Calculated properties

DFT (PBE) predicts that Cr3Si-type Mo3Os has a volume of 15.5 Å³ per atom. Experiment gives it a volume of 15.33 Å³/atom (diffraction).

DFT (PBE) predicts that Cd4S3Se (R3m) (+1% biaxial strain in the (0001) plane) has a volume of 27.3 Å³ per atom.

DFT (PBEsol) gives AgAu2 (Immm) (-1.5% biaxial strain in the (001) plane) a volume of 16.7 Å³ per atom.

MACE-MPA-0 (machine-learned potential) predicts that La5AgPb3 (P63/mcm) has a volume of 32.7 Å³ per atom.

DFT (PBEsol) predicts that Cs2RbInF6 (Fm-3m) has a volume of 21.0 Å³ per atom.

DFT (PBE) gives In2Al5 (I4/mmm) a volume of 19.8 Å³ per atom.

DFT-LDA predicts that Ni4GeSi3 (R3) (-3.6% biaxial strain in the (0001) plane) has a volume of 10.9 Å³ per atom.

DFT (PBE) predicts that Mn2CoPd (P4/mmm) has a volume of 13.5 Å³ per atom.

DFT (PBEsol) gives MgPbS2 (Pmmn) (-1% uniaxial strain along [100]) a volume of 21.6 Å³ per atom.

DFT (PBE) predicts that Ga3AlO6 (Cm) (-0.75% uniaxial strain along [001]) has a volume of 10.6 Å³ per atom.

DFT (PBE) predicts that Y6MoO12 (R-3) has a volume of 13.7 Å³ per atom.

DFT (PBEsol) predicts that LaAlO3 (Imma) (at 4 GPa) has a volume of 10.6 Å³ per atom. In experiments on LaAlO3 (Pm-3m) at ambient pressure, the volume is 11.11 Å³/atom (diffraction).

MEAM (force field) predicts that MnFeNi2 (Pmmm) (+2% biaxial strain in the (001) plane) has a volume of 11.9 Å³ per atom.

DFT (PBEsol) gives ScNbO4 (P-4m2) (at 12 GPa) a volume of 9.8 Å³ per atom.

PET-OMat-S (machine-learned potential) predicts that FeCoB2 (I-4m2) has a volume of 7.9 Å³ per atom.

DFT (PBE) gives CsNaCd8Bi6 (Pmmm) a volume of 33.6 Å³ per atom.

PBEsol+U predicts that TiWO5 (I4mm) has a volume of 17.5 Å³ per atom.

DFT (PBE) gives TiSiC2 (P63mc) (-3% uniaxial strain along [0001]) a volume of 11.6 Å³ per atom.

WC gives BaSrO2 (R-3m) a volume of 18.7 Å³ per atom.

DFT (PBEsol) gives MnSn2 (I4/mcm) (-2.25% biaxial strain in the (100) plane) a volume of 18.1 Å³ per atom. Experimentally, unstrained MnSn2 (I4/mcm) has a volume of 20.13 Å³/atom (diffraction).

rev-vdW-DF2 predicts that Ge2InSbTe5 (P-3m1) (+2.4% biaxial strain in the (0001) plane) has a volume of 30.5 Å³ per atom.

DFT (PBEsol) predicts that GaAl2N3 (I-4m2) has a volume of 10.8 Å³ per atom.

rev-vdW-DF2 gives ZrWCB (R3m) a volume of 11.9 Å³ per atom.

DFT (PBEsol) gives TaNbC2 (P4/mmm) (at 2.5 GPa) a volume of 10.9 Å³ per atom.